DFT results

* BaRhO3 in P63/mmc: PBE crystallographic density D<sub>x</sub> 6.51 g/cm3, cohesive energy (E<sub>coh</sub>) 5.05 eV per atom, N(E<sub>F</sub>) 0.61 per eV per atom
* rubidium dichloroiodide (RbICl<sub>2</sub>) in Pa-3: r²SCAN elastic shear modulus 2 GPa, tensile modulus 6 GPa
* Ti<sub>2</sub>CSb in P6<sub>3</sub>/mmc: r²SCAN formation energy from the elements -0.77 eV per atom
* ZrNiAl-type RuScSi: PBEsol crystallographic density D<sub>x</sub> 6.40 g/cm3, N(E<sub>F</sub>) 0.29 per eV per atom
* AuPtLa<sub>2</sub> in Amm2: r²SCAN net magnetization 0.00 μB per atom
* Zn<sub>2</sub>SrAs<sub>2</sub> in P-3m1: HSE06 computed E<sub>g</sub>^dir 1.19 eV
* VNa<sub>3</sub>OS<sub>3</sub> in Cmc2<sub>1</sub>: PBE crystallographic density D<sub>x</sub> 2.21 g/cm3, energy relative to the most stable decomposition products -23 meV atom⁻¹, cohesive energy (E<sub>coh</sub>) 4.00 eV per atom
* Na2SrCdSb2 in Pmc21: r²SCAN crystallographic density D<sub>x</sub> 4.66 g/cm3, cohesive energy (E<sub>coh</sub>) 2.41 eV per atom
* Y<sub>2</sub>H<sub>3</sub> in R-3m: PBE V/N 14.1 A^3/atom
* Fe<sub>2</sub>Mn<sub>2</sub>Se<sub>5</sub> in Cm: r²SCAN V/N 25.2 A^3/atom
* NaCl-type thulium nitride: PBE formation energy from the elements -1.80 eV per atom; vs expt.: formation enthalpy -334 kJ/mol, or -1.73 eV/atom (rock salt)
* MnZn<sub>2</sub>O<sub>3</sub> in Cmc2<sub>1</sub>: HSE06 computed E<sub>g</sub>^dir 1.99 eV
* Ni<sub>5</sub>F<sub>12</sub> in P312: r²SCAN+U crystallographic density D<sub>x</sub> 4.72 g/cm3, energy relative to the most stable decomposition products 31 meV atom⁻¹
* Li4CuCl5 in P21/m: r²SCAN crystallographic density D<sub>x</sub> 2.56 g/cm3, cohesive energy (E<sub>coh</sub>) 3.41 eV per atom
* MnGeO3 in C2/m: r²SCAN+U crystallographic density D<sub>x</sub> 5.26 g/cm3, energy relative to the most stable decomposition products 84 meV atom⁻¹; vs expt.: MnGeO3 (orthopyroxene (enstatite type), Pbca): density 4.777 g/cm³ (X-ray lattice constants)
* YRh3Si2 in Imma: r²SCAN elastic shear modulus 103.2 GPa, tensile modulus 262 GPa
* CrMn<sub>4</sub>S<sub>5</sub> in I-4: r²SCAN+rVV10 crystallographic density D<sub>x</sub> 3.48 g/cm3, energy relative to the most stable decomposition products 83 meV atom⁻¹, cohesive energy (E<sub>coh</sub>) 4.28 eV per atom
* Sc2Co in I4/mcm: r²SCAN V/N 18.7 A^3/atom; vs expt.: volume 19.04 Å³/atom (diffraction)
* trimanganese carbide (Mn<sub>3</sub>C) in Pnma: r²SCAN V/N 10.7 A^3/atom
* Sr<sub>2</sub>SiS<sub>4</sub> in P2<sub>1</sub>: HSE06 computed E<sub>g</sub>^dir 3.95 eV; vs expt.: Sr2SiS4 (monoclinic P21/m): band gap 4.35 eV (powder, diffuse reflectance)
* CrMnPO<sub>5</sub> in C2/c: a learned potential, on a structure that the potential relaxed and DFT didn't volume of the MLFF-optimized structure without DFT optimization 11.03 A^3/atom, MLFF formation energy E<sub>form</sub> of the MLFF-optimised structure without DFT re-optimisation -2.423 eV per atom, ΔE<sub>MLIP</sub> vs. competing phases (MLIP-relaxed, not DFT-relaxed) 40 meV atom⁻¹
* TiCdBa<sub>3</sub>N<sub>4</sub> in P4/nmm: r²SCAN net magnetization 0.00 μB per atom
* ReCr<sub>3</sub>B<sub>2</sub> in Pma2: r²SCAN net magnetization 0.15 μB per atom
* ZnAgNa<sub>2</sub>F<sub>6</sub> in P2<sub>1</sub>/c: r²SCAN V/N 12.7 A^3/atom
* PdBF<sub>7</sub> in P2/c: r²SCAN F<sub>2</sub> release energy 1.92 eV per molecule, mass loss as F<sub>2</sub> in the first decomposition step 7.6 %
* Zr2Pt3Zn in P4/mmm: r²SCAN net magnetization 0.00 μB per atom
* IrFeMgS<sub>4</sub> in Imma: r²SCAN site magnetic moment (max.) 3.44 μB, magnetisation μ<sub>0M</sub> 0.00 T, energy change from FM to the most stable non-FM ordering -131 meV per magnetic atom
* WLi<sub>2</sub>KO<sub>3</sub>F<sub>3</sub> in Immm: r²SCAN+rVV10 net magnetization 0.00 μB per atom
* Ga<sub>2</sub>FeZr<sub>6</sub> in P-62m: r²SCAN V/N 19.9 A^3/atom
* WCo<sub>2</sub>Cl<sub>7</sub> in P2/c: r²SCAN+U V/N 27.7 A^3/atom
* AlAuK<sub>2</sub>As<sub>2</sub> in Ibam: HSE06 computed E<sub>g</sub>^dir 2.15 eV
* magnesium orthotellurate (Mg<sub>3</sub>TeO<sub>6</sub>) in R3: HSE06 computed bandgap 5.04 eV